formula; space group; system; method; computed min. direct gap [eV]; observed
HfO2; Pca21; +1% uniaxial strain along [100], other dimensions held; DFT (PBEsol); 4.536; unstrained HfO2 (monoclinic, P21/c): smallest direct gap = 5.61 eV (powder, 300 K, diffuse reflectance)
Ti2Pt2GeSi; R3m; -1.5% uniaxial strain along [0001]; hybrid DFT (HSE06); 2.025; -
BeCdSe2; Cm; at 1 GPa; HSE12; 2.818; -
Ag2HgSnS2Se2; Fmm2; -; HSE12s; 0.750; -
BaSrAg2Te2F2; P4mm; -; SCAN; 1.765; -
Ag2CdGeTe2Se2; C2; +1.5% biaxial strain in the (100) plane; HSE12; 0.960; -
tetragonal zircon BiVO4; I4_1/amd; +4.5% uniaxial strain along [001], other dimensions held; revTPSS; 2.632; -
Zn2HfO4; C2/m; -; hybrid DFT (HSE06); 4.546; -